Crystal	Symmetry	System	Theory	Remark	Result	measured
Mg₂BaSb₂	P3̄m1, no. 164	-	DFT-HSE06	-	calculated Eg^dir 2.11 eV; bandgap calculated with spin–orbit coupling (SOC) 1.14 eV	-
OsSb₂	Pnnm, no. 58	-	DD-r²SCANH with spin-orbit coupling	-	calculated E_gap 0.8 eV	optical gap = 0.21 eV (at 298 K, by diffuse reflectance)
NbScB₄	P6/mmm, no. 191	-	DFT-r2SCAN	-	room-temperature resistivity 9 uOhm cm	-
PrYCl6	P-6	-	DFT-r2SCAN	4f moments left out	magnetic moment per atom 0.0 Bohr magnetons per atom	-
TaTe₄	P4/mcc, no. 124	-	r²SCAN+rVV10, for the best-conducting or the mean polarisation	-	energy of the lowest-lying plasmon mode for the most conducting or the mean polarization 0.90 eV	-
In₃₇ZnCdRh₅	P4, no. 75	-	a learned potential, harmonic, on a structure that the potential relaxed and DFT didn't	-	lowest zone-center optical phonon frequency (MLIP, imaginary shown as negative) -6 cm⁻¹; highest Γ-point phonon frequency without LO-TO splitting (machine-learning potential) 205 cm⁻¹; MLIP-predicted frequency of the softest cell-doubling mode (negative for an unstable mode) -6 cm⁻¹; maximum phonon frequency (machine-learning potential) 207 cm⁻¹	-
Au₂Pd	I4/mmm, no. 139	-	isotropic Eliashberg theory in r²SCAN	-	Tc obtained from the isotropic Eliashberg equations with the r²SCAN functional 0.0 K	-
MgLa₂	P3̄m1, no. 164	-	DFT-r2SCAN	-	ρ_calc 5.23 g/cm³; atomisation energy per atom 3.22 eV per atom; density of states at the Fermi level 0.812 per eV per atom	-
SrCu2Ga	R-3m	wavelength: 633, thickness: 10	DFT-PBEsol	-	b* value 12; chroma C* 12; solar absorptance αs (flat surface) 33 %; visible light transmittance of a 10 nm thick film 50 %; width of the photon-energy range with indefinite permittivity 0.00 eV	-
Li2O	Fm-3m	-	DFT-r2SCAN	-	r2SCAN harmonic CV per unit volume at T = 298 K 3.57 MJ/(m³·K)	-
AlSF	P6̄m2, no. 187	-	DFT-PBE	-	calculated Eg^dir 2.03 eV	-
Cu₄MgYb	F4̄3m, no. 216	-	DFT-r2SCAN	-	ΔEf -0.2 eV per atom	-